compound, symmetry, case, measured, functional, result
In2AlAsSb2, P3m1, -, -, hybrid DFT (HSE06), calculated Eg (direct) 0.208 eV
ZnMoN2, No. 194, ε_biax = -1.5% in the (10-10) plane, -, HSE12s, calculated Eg (direct) 2.475 eV
Rb2PdF3Cl, Amm2, -, -, hybrid DFT (HSE06), calculated Eg (direct) 3.800 eV
Sc2SSe2, Immm, -, -, DFT (r2SCAN), calculated Eg (direct) 1.355 eV
wurtzite ZnTe, -, ε_biax = +1.2% in the (10-10) plane, "ZnTe (P63mc): band gap = 2.3 eV (nanostructure, micro-photoluminescence of single nanowires at room temperature)", DD-r²SCANH, calculated Eg (direct) 2.407 eV
KRbTl2O2, No. 8, ε_biax = -0.8% in the (010) plane, -, TPSSh, calculated Eg (direct) 2.406 eV
As2Te5, No. 43, -, -, r²SCAN0, calculated Eg (direct) 2.102 eV
Ba2MgTe2F2, No. 115, -, -, hybrid DFT (HSE06), calculated Eg (direct) 3.179 eV
Pb2Cd2S3Te, No. 6, uniaxially strained by +3% along [010], -, HISS, calculated Eg (direct) 2.471 eV; E_strain 3.141 meV per atom; uniaxial stress (tension positive) 1.097 GPa
LiAgGa2S4, I-4, on the lattice of LiAgGa2Se4, -, DD-RSH-CAM, calculated Eg (direct) 3.295 eV
CaMgAsCl, R-3m, -, -, DD-r²SCANH+SOC, calculated Eg (direct) 4.060 eV
GaS, No. 160, -, "GaS (hexagonal, P63/mmc): smallest direct gap = 3.05 eV", PBEsol+D3(BJ), calculated Eg (direct) 1.712 eV
alpha-KrF2, -, external pressure of 6 GPa, -, r²SCAN+D3(BJ), calculated Eg (direct) 3.517 eV
two-layer pseudowollastonite (CaSiO3), C2/c, +1% biaxial strain in the (001) plane, -, hybrid DFT (HSE06), calculated Eg (direct) 6.490 eV
SrPb3S4, No. 166, -, -, hybrid DFT (HSE06), calculated Eg (direct) 1.462 eV
Sr2YAuO6, No. 225, in the Ba2YAuO6 lattice, -, DFT (r2SCAN), calculated Eg (direct) 2.181 eV
α-PbO2-type MgF2, -, -, MgF2 (P42/mnm): band gap = 12.2 eV, r²SCANh, calculated Eg (direct) 9.393 eV
beta-V2O5, No. 11, ε_biax = +2.4% in the (001) plane, "unstrained V2O5 (Pmmn): smallest direct gap = 2.3 eV (powder, diffuse reflectance)", DFT (LDA), calculated Eg (direct) 1.640 eV
post-perovskite CaSnO3, -, uniaxially strained by +1% along [100], -, GW (G₀W₀@PBEsol), calculated Eg (direct) 4.118 eV
ZnAlSbTe, No. 160, uniaxially strained by -2% along [1-100], -, hybrid DFT (HSE06), calculated Eg (direct) 1.953 eV
MgCdZn2S4, No. 121, uniaxially strained by -1.5% along [110], -, hybrid DFT (HSE06), calculated Eg (direct) 3.185 eV
ordered Mg0.6Zn0.4O, No. 139, external pressure of 6 GPa, -, GW (G₀W₀@PBEsol), calculated Eg (direct) 5.369 eV
NaAgCdSiTe4, I-4, -, -, hybrid DFT (HSE06), calculated Eg (direct) 1.973 eV
Rb2ZrClI3Br2, No. 8, uniaxially strained by +2% along [001], -, HISS, calculated Eg (direct) 3.381 eV; E_strain 0.615 meV per atom; uniaxial stress (tension positive) 0.225 GPa